First-principles data

According to PBE+U, a Fe_Ti center in Ti₂CaSrO₆ (Cmcm) (12.5% Fe substitution) has a net spin magnetisation per cell of 4 μB and a highest spin moment of any atom of 3.522 μB.

According to r2SCAN, the (100) facet of HfO₂ (C2/m) (6.3 Å thick film) has an average nearest-neighbour interatomic distance of 1.962 Å, a distance between the top and bottom atomic planes of the slab of 6.098 Å and a shortest nearest-neighbor distance of 1.866 Å.

At the PBE level, a Ba_Pb center in Ti₂PbCaO₆ (P4mm) (substituted fraction x = 1/4) shows a theoretical largest energy gap near the Fermi level of 2.163 eV and a theoretical energy gap between occupied and unoccupied states of 2.163 eV.

According to MACE-MPA-0 (machine-learned potential), Ruddlesden-Popper PbBa₂O₄ (I4/mmm) has an average volume per atom of 18.4 Å³/atom. Experimentally, it has a volume of 17.53 Å³/atom (diffraction).

According to r2SCAN, a neutral V_O center (site 3 of 3) in Ta₂O₅ (Pbam) (28 atoms per supercell) has a theoretical largest energy gap near the Fermi level of 2.266 eV and a theoretical energy gap between occupied and unoccupied states of 1.413 eV. Experimentally, undoped Ta2O5 (orthorhombic) has a band gap of 4.1 eV.

At the PBE level, cubic SrHfO3 (Pm-3m) shows a theoretical band gap of 3.73 eV. When it is measured, the band gap is 6.1 eV (cubic perovskite).

According to r2SCAN, the (100) facet of O'3-NiNaO₂ (10.0 Å thick film) has an IP of 5.82 eV.

According to r2SCAN, In substituting for W in NbWSe4 (P-6m2) (1 in 4) (remark: doubtful) has a DOS within ~0.4 eV of E_F of 0.620 states/eV per atom.

According to PBE, a neutral Fe_Ni center in Ni₂PdPt₃Fe₂ (Cmmm) (32 atoms per supercell) has an average outward breathing displacement of the defect's nearest neighbours of 0.006 Å and a largest displacement of a host atom of 0.015 Å.

At the PBEsol level, the (110) surface of CrB4 (Immm) (9.7 Å film) (remark: doubtful) shows a DOS within ~0.2 eV of E_F of 0.320 states/eV per atom.

At the PBEsol+D3(BJ) level, a free-standing 2D crystal of ordered In₀.₅Ga₀.₅S (P3̄m1) (2L) shows an electron affinity (EA) of 4.27 eV.

At the rSCAN level, HfZrTi6N8 (Amm2) shows a DOS within ~0.4 eV of E_F of 0.386 states/eV per atom.